Simulation summary

DFT (r2SCAN) run on Pb2SSe (P4mm) (remark: doubtful: it includes the strain energy of another functional's geometry) finished: energy relative to the P4/nmm structure = 3.09 meV/atom
LAK run on PbHg5S3Se3 (Cm) finished: calculated band gap = 0.34 eV
PBE+D3(BJ) run on 1T-HfSe2, (0001) plane strained biaxially by +2% finished: volume = 24.9 Å³ per atom
DFT (PBE) run on InGaO3 (R-3c) finished: lowest optical phonon at the zone centre (negative if imaginary) = -161.6 cm⁻¹
PBE+D3(BJ) run on alpha-Bi2Se3, (0001)-plane biaxial strain: +1.6%, cell clamped out of plane finished: lowest optical phonon at the zone centre (negative if imaginary) = 41.83 cm⁻¹
MS2 run on In5AlAs6 (P-4m2), pressurized to 6 GPa finished: hole mass (harmonic mean over directions) = 0.120 m_e
DFT (r2SCAN) run on Ni2GeSi (Pmc21), +3% biaxial strain in the (001) plane finished: density of states at the Fermi level = 0.329 states/eV per atom, energy relative to the unstrained cell = 17.42 meV/atom, mean in-plane stress, positive in tension = 6.624 GPa
DFT (PBEsol) run on CoCu (Pm-3m) finished: net magnetic moment = 0.72 μB per atom
HSE06@PBE run on SiGe2N4 (P2_1/m) finished: calculated band gap = 4.44 eV
DFT (PBEsol) run on MoVAl (I4mm) finished: calculated band gap = 0.00 eV
DFT (PBE) run on FeCo6Pt7 (P4/mmm), (001) plane strained biaxially by -1% finished: volume = 13.5 Å³ per atom
DFT (PBEsol) run on GeSnSi4N8 (P1), +1.2% axial strain in the [100] direction (remark: doubtful) finished: hole mass (harmonic mean over directions) = 1.323 m_e
DFT (PBE) run on TiN (Fm-3m), on the lattice of HfN finished: density of states within about 0.2 eV of the Fermi level = 0.577 states/eV per atom, mean Fermi velocity = 5.527 10⁵ m/s
DFT (PBEsol) run on ScInN2 (R-3m), (0001) plane strained biaxially by +1.2% finished: lowest optical phonon at the zone centre (negative if imaginary) = 128.4 cm⁻¹
WC run on Cu2Ga3Al3 (P-4m2) finished: density of states within about 0.2 eV of the Fermi level = 0.323 states/eV per atom
PW91 run on InGa2AlAs4 (P-4m2), -3.6% axial strain along [100] at fixed cross-section (remark: doubtful: the gap is so narrow that the bands may be inverted) finished: mean electron effective mass = 0.03 electron masses
PET-OMAD-S (machine-learned potential) run on KNaMg2As2 (P4mm), (100) plane strained biaxially by +1.5% finished: energy relative to the unstrained cell = 2.384 meV/atom, mean in-plane stress, positive in tension = 0.970 GPa
PET-OMat-S (machine-learned potential) run on Ag3Bi2PS6 (P-3m1) (remark: without LO-TO splitting) finished: highest zone-center phonon frequency = 261 cm⁻¹
DFT (r2SCAN) run on Li7NbO6 (R3), (0001) plane strained biaxially by -2% finished: hole mass (harmonic mean over directions) = 1.269 m_e
PBE+D3(BJ) run on Li2AuP (Cmcm) (remark: without LO-TO splitting) finished: highest zone-center phonon frequency = 477 cm⁻¹
PET-MAD-S 1.6 (machine-learned potential) run on HgZnTe2 (P63mc) finished: shear modulus (Hill average) = 18.07 GPa, Young's modulus (Hill average) = 47.49 GPa, elastic constant C11 = 64.89 GPa, elastic constant C12 = 32.10 GPa, elastic constant C13 = 26.99 GPa, elastic constant C33 = 82.75 GPa
DFT (LDA) run on TiTaSi2 (Pmm2) finished: density of states within about 0.2 eV of the Fermi level = 0.582 states/eV per atom
DFT (r2SCAN) run on CuFe (P-6m2), (10-10) plane strained biaxially by -2% finished: density of states within about 0.2 eV of the Fermi level = 0.573 states/eV per atom, mean Fermi velocity = 4.491 10⁵ m/s, spin polarisation near the Fermi level = -50.15 %, largest spin moment on one atom = 2.810 μB, energy relative to the unstrained cell = 8.066 meV/atom, mean in-plane stress, positive in tension = -5.062 GPa [experiment: unstrained Fe0.5Cu0.5 (alloy, Fm-3m): ordered moment 2.35 μB (for Fe, low-temperature saturation magnetization)]
optB86b-vdW run on TiWN2 (P4/mmm) finished: volume = 9.8 Å³ per atom